DFT results

* In4GaAl3N8 (Cm, #8): HSE06@PBE calculated lowest direct band-gap energy E_dir 1.729 eV
* ReSSe (P6_3mc, #186): PBE+D3(BJ) near-Fermi-level density of states (DOS, window half-width ≈ 0.2 eV) 0.724 states/eV per atom, Hill shear modulus 35.69 GPa, Young's modulus (Voigt–Reuss–Hill average) 88.33 GPa, c11 148.6 GPa, c12 8.84 GPa, c13 35.72 GPa
* Ga3AlN4 (P-43m), +2% biaxial strain in the (001) plane: r2SCAN+D3(BJ) mean atomic volume 11.5 Å³/atom
* SrBi2TiO6 (R32, #155): SevenNet-l3i5 (machine-learned potential) (remark: without LO-TO splitting) highest Γ-point phonon frequency 697 cm-1
* LiH2OCl (Cmcm, #63), in the LiH2OBr lattice: DFT-PBEsol mean distance to the closest neighbouring atom 1.448 angstrom, mean distance between the chlorine site and the 2 closest atoms 2.190 angstrom
* GeSe, free-standing 2D crystal, uniaxial ΔL/L0 = +2% along the in-plane direction orthogonal to a shortest lattice vector: DFT-PBE conduction band minimum below the vacuum level 3.39 eV
* NiCr2O4 (Fd-3m, #227): DFT-PBEsol mean atomic volume 9.9 Å³/atom [experiment: volume = 10.24 Å³/atom (302 K, diffraction)]
* Ba2ZrPbO6 (P4/mmm, #123): DFT-PBEsol volumetric mass density 7.345 g/cm3, mean distance to the closest neighbouring atom 2.266 angstrom, lattice parameter along the a axis 5.970 angstrom, c-axis lattice parameter 4.244 angstrom, mean distance between the zirconium site and the 6 closest atoms 2.084 angstrom
* In3Al2As2Sb3 (R3m, #160), (0001) in-plane biaxial strain of -2%: DFT-PBE lattice parameter along the a axis 4.355 angstrom, c-axis lattice parameter 55.15 angstrom, volumetric mass density 5.024 g/cm3, mean distance to the closest neighbouring atom 2.649 angstrom, shortest Al–X distance (X in the first shell) 2.482 angstrom, longest Al–X distance (X = first-shell neighbor) 2.679 angstrom
* Mg2SiSe6S, free-standing 2D crystal, both in-plane lattice constants changed by -0.75%: DFT-HSE06 (remark: doubtful: the cells may differ in a second way, such as a distortion that only some of them made, so their differences needn't come from the stated change) E_vac − E_VBM 6.54 eV
* SnSi3 (P-4m2, #115): GFN1-xTB (tight binding) c44 38.20 GPa
* CdZnS2 (P3m1), +1% biaxial strain in the (0001) plane, other dimensions held: DFT-PBEsol conduction-band effective mass 0.14 m_e
* BiSbTe3, free-standing 2D crystal: DFT-HSE06 E_vac − E_VBM 5.42 eV
* wurtzite ZnO, under biaxial strain of +1.5% in the (0001) plane, other dimensions fixed: PBE+D3(BJ) strain energy per atom 4.564 meV per atom, mean in-plane stress σ∥ (positive = tensile) 4.339 GPa
* YInGa2O6 (Cm, #8): DFT-PBE mean atomic volume 12.8 Å³/atom
* Pb3HfZr2O9 (P3m1, #156), (0001) in-plane biaxial strain of +1.5%: HSE06@PBE calculated VBM–CBM gap 4.08 eV